{"compound": "HgHfCl6", "space_group": "R-3", "method": "r²SCAN", "hole effective mass (harmonic mean over directions) [m0]": 2.124}
{"compound": "Ti4V4C3N", "space_group": "I4mm, tetragonal", "method": "BEEF-vdW", "volume [Å³/atom]": 11.6}
{"compound": "RuIr3", "space_group": "I4/mmm, tetragonal", "method": "DFT-LDA", "calculated Eg [eV]": 0.00}
{"compound": "In4SSe3Te2", "space_group": "R3m, rhombohedral", "method": "DFT-LDA", "electronic DOS in a window of about ±0.2 eV centered on the Fermi energy [states/eV per atom]": 0.229}
{"compound": "Co2AlSi2", "space_group": "P-3m1, trigonal", "system": "under biaxial strain of +3% in the (0001) plane, other dimensions fixed", "method": "r²SCAN+rVV10", "electronic DOS in a window of about ±0.2 eV centered on the Fermi energy [states/eV per atom]": 0.327}
{"compound": "TiRuIr6", "space_group": "P4/mmm, tetragonal", "method": "vdW-DF", "electronic DOS in a window of about ±0.2 eV centered on the Fermi energy [states/eV per atom]": 0.939}
{"compound": "wolframite-type NiMoO4", "space_group": "P2/c", "system": "-1% biaxial strain in the (001) plane", "measured": "unstrained NiMoO4 (P2/c): highest zone-centre phonon = 852 cm⁻¹ (polycrystal, 295 K, Raman spectroscopy)", "method": "r²SCAN", "remark": "not the ground state; without LO-TO splitting", "ω_max(Γ) [1/cm]": 846}
{"compound": "LaPO3", "space_group": "R3m", "method": "GGA-PBEsol", "hole effective mass (harmonic mean over directions) [m0]": 1.352, "c11 [GPa]": 158.7, "c12 [GPa]": 136.4, "c13 [GPa]": 17.49, "c33 [GPa]": 60.80}